At the HSE06 level, MgCdPI (P3m1) (-1% biaxial strain in the (0001) plane) shows a computed E_g (direct) of 1.168 eV.

According to PBE, AlGa₅N₆ (P3m1) (uniaxial strain ∥ [11-20]: +1%, transverse dimensions constant) has a computed E_g (direct) of 2.204 eV.

According to PBE, AlNO₄ (P3₁21) has a density of 2.836 g cm⁻³, an average nearest-neighbour interatomic distance of 1.449 angstrom, an a of 4.490 angstrom, a c of 10.56 angstrom and a mean distance between the nitrogen site and the 4 closest atoms of 1.381 angstrom.

According to PBE, AuB₃O₆ (C2) has a ΔH_f of -1.67 eV/atom.

According to MACE-MPA-0+D3(BJ) (machine-learned potential), GeSi₅N₈ (Pm) (biaxially strained by +0.75% in the (001) plane) has a total energy per atom referenced to zero strain of 1.641 meV/atom and a half-trace of the in-plane stress tensor (compression negative) of 3.232 GPa.

At the LDA level, a 2D slab of Nb₂Te₃Se (at the lattice parameters of Hf₂Te₃Se) shows a computed E_gap of 0.00 eV.

According to PBEsol, Cd₂MgS₂Se (P3m1) has a volume per atom of 25.2 Å³ per atom.

In experiments on InP (F-43m), the bulk modulus is 71 GPa (from measured elastic constants). At the PBEsol level, WZ indium phosphide shows a B_0 of 68 GPa.

According to PBEsol, VTi₃O₈ (Cmmm) (biaxially strained by +2.4% in the (100) plane) has a volume per atom of 10.6 Å³ per atom.

As measured, unstrained GaAs0.5Sb0.5 (alloy, F-43m) has a band gap of 0.81 eV. According to PBE, CuAu-I-type Ga₂AsSb (biaxially strained by +3% in the (001) plane) has a computed E_gap of 0.00 eV.

At the PBEsol+D3 level, GaAl2N2P (P21) shows a volume per atom of 13.4 Å³ per atom.

According to HSE06, WMo3S6Te2 (Imm2) (+3% biaxial strain in the (010) plane) has a computed E_g (direct) of 0.600 eV.